Calculated properties

Calculations on MgCd3S3Se (P3m1) (+2.4% biaxial strain in the (0001) plane) with PBEsol yield a volume per atom of 26 Å3/atom. With r²SCAN+rVV10, we obtain for trigonal Ni<sub>2</sub>In<sub>2</sub>Sb (P-3m1) a formation enthalpy of -0.1 eV atom⁻¹. Experiment gives CdS (F-43m) a highest zone-centre phonon of 246 cm⁻¹ (film, 4.1 nm, 100 K, in situ resonant Raman). With PBEsol, we obtain for zincblende CdS (F-43m) (+2% (111) biaxial strain) (remark: without LO-TO splitting) a maximum zone-center phonon frequency (no LO-TO splitting) of 226 cm⁻¹. Calculations on rhombohedral Sc<sub>4</sub>In<sub>2</sub>YN<sub>7</sub> (R3m) with BEEF-vdW yield an orientationally averaged effective hole mass (harmonic average) of 0.423 m_e. Calculations on Ga2PbBr6 (R3) with r²SCAN+D3(BJ) (remark: without LO-TO splitting) yield a maximum zone-center phonon frequency (no LO-TO splitting) of 315 cm⁻¹. With PBEsol, we obtain for Ti2TaMo3 (P3m1) a computed energy gap of 0.0 eV. With HSE06, we obtain for orthorhombic Sr<sub>2</sub>ZnO<sub>3</sub> (Immm) a lattice parameter a of 3.488 Å, a b-axis lattice constant of 3.985 Å, a c-axis length of 12.99 Å, a calculated density of 5.308 g cm⁻³ and a mean nearest-neighbour (NN) spacing of 2.179 Å. Calculations on cubic Ti<sub>6</sub>Ga<sub>2</sub>O (Fm-3m) with r2SCAN yield a lattice parameter a of 8.102 Å, a calculated density of 5.528 g cm⁻³ and a mean nearest-neighbour (NN) spacing of 2.275 Å. Calculations on orthorhombic In<sub>2</sub>Ga<sub>2</sub>P<sub>3</sub>Bi (Cmm2) with HSE06 yield a computed energy gap of 0.2 eV. Calculations on hexagonal CsBC (P6<sub>3</sub>/mmc) with TM (remark: doubtful: it includes the strain energy of another functional's geometry) yield a formation enthalpy of 0.7 eV atom⁻¹. When unstrained CdSe (zincblende, F-43m) is measured, the band gap is 1.7 eV (300 K). Calculations on zincblende CdSe (ε_[110] = -3%, uniaxial) with PBEsol yield a computed E<sub>g</sub>^dir of 0.377 eV. With SG4, we obtain for monoclinic Cu<sub>3</sub>In<sub>2</sub>ScO<sub>6</sub> (C2/m) an electron band mass of 0.62 m_e.